rock-salt ZnO in Fm-3m
functional: DFT-PBEsol
remark: without LO-TO splitting
highest optical phonon frequency at Γ: 236 1/cm
measured: ZnO (P63mc): highest zone-centre phonon 551.7 cm⁻¹ (single crystal, 10 K, inelastic neutron scattering)

intermetallic Hf8In in I4/mmm, No. 139
functional: r2SCAN-L
near-Fermi-level density of states (DOS, window half-width ≈ 0.4 eV): 1.010 states/eV per atom

intermetallic ZrNi6Al in P4/mmm, No. 123, at 16 GPa
functional: DFT-PBEsol
remark: without LO-TO splitting
highest optical phonon frequency at Γ: 381 1/cm

LiAuSi2 in P-6m2
functional: SOGGA
formation enthalpy: 0.65 eV per atom

intermetallic Cu3Al2 in I4/mmm, No. 139, with the lattice vectors of Pd3Al2
functional: DFT (LDA)
calculated band gap: 0.00 eV
measured: unstrained Cu3Al2 (δ): band gap 0 eV (metallic, no gap)

intermetallic CrMn2Ru in Fm-3m, No. 225, with the lattice vectors of CrMn2Ni
functional: PBEsol+SOC
remark: doubtful: a control may not isolate what it is meant to, or may not be quite as described
magnetization M: 1.01 μ_B/atom

intermetallic TaW7 in P4/mmm, No. 123
functional: EAM (force field)
VRH shear modulus G: 144.9 GPa
Hill-averaged Young's modulus: 373.4 GPa
second-order elastic constant C11: 491.6 GPa
second-order elastic constant C12: 190.4 GPa
second-order elastic constant C13: 202.8 GPa
second-order elastic constant C33: 473.3 GPa

terbium ruthenium boride TbRu2B2 in I4/mmm, No. 139, uniaxially strained by -0.5% along [110]
functional: DFT-PBEsol
magnetization M: 1.23 μ_B/atom

aluminum bismuth sulfide AlBiS2 in P2/c, No. 13
functional: optB86b-vdW
remark: doubtful: it includes the strain energy of another functional's geometry
formation enthalpy: -0.92 eV per atom

CrGaNbO8V in Cm, No. 8
functional: PBEsol+U
me*: 3.52 mₑ

potassium lutetium niobium oxide KLu2NbO6 in R3, No. 146
functional: OFR2
calculated smallest direct gap: 3.590 eV

strontium manganese germanide SrMnGe in P4/nmm, No. 129, uniaxially strained by +1% along [001]
functional: DFT-PBEsol
a-axis lattice constant: 3.965 Å
c-axis length: 9.127 Å
density: 4.981 g cm⁻³
average distance from each atom to its closest neighbor: 2.663 Å
shortest Ge–X distance (X in the first shell): 2.419 Å
longest Ge–X distance (X = first-shell neighbor): 2.419 Å
measured: unstrained SrMnGe (P4/nmm): a = 4.398, c = 7.518 Å (diffraction)

AlSiCN in P3m1, +1.5% biaxial strain in the (11-20) plane
functional: HSE12s
calculated band gap: 4.29 eV

Al7NP6 in I-4m2, on the lattice of Ga7NP6
functional: DFT-HSE06
minimum optical phonon frequency ω_min at the Γ point (imaginary modes negative): 83.60 1/cm

HgSeSn4Te4 in R3m, No. 160
functional: HSE12
volume per atom: 31.4 Å³/atom

potassium thorium gold telluride K2ThAu2Te4 in C2/m, No. 12
functional: PET-MAD-S 1.6 (machine-learned potential)
remark: doubtful: the cell is unstable against strain in DFT
B0: 18 GPa

Mg3O2Se in Cc, No. 9
functional: SCAN+rVV10
hole effective mass (harmonic mean over directions): 2.425 mₑ

Ba2O6SbY in R-3, No. 148
functional: DFT-PBEsol
average high-frequency dielectric constant: 4.339
mean long-wavelength refractive index: 2.083
optical birefringence (extraordinary minus ordinary): -0.001

potassium strontium tin telluride K2SrSnTe4 in I-42m, No. 121, uniaxially strained by -1.5% along [100]
functional: DFT-r2SCAN
c-axis length: 8.097 Å
density: 4.486 g cm⁻³
average distance from each atom to its closest neighbor: 3.032 Å
shortest K–X distance (X in the first shell): 3.501 Å
longest K–X distance (X = first-shell neighbor): 4.298 Å
average Poisson strain: 0.231 %

tin silicide SnSi3 in P-4m2, No. 115
functional: DFT-HSE06
calculated band gap: 0.77 eV

Pt5Ni in P4/mmm
functional: HISS
calculated band gap: 0.00 eV

intermetallic Hf2W3Mn in R-3m, No. 166, with the lattice vectors of Hf2Cr3Mn
functional: DFT-HSE06
calculated band gap: 0.00 eV

OsPSb in Pmn2_1, No. 31
functional: DFT (LDA)
remark: doubtful: it includes the strain energy of another functional's geometry
formation enthalpy: -0.26 eV per atom

PPd5Si in P4/mmm, No. 123
functional: DFT-PBEsol
B0: 202 GPa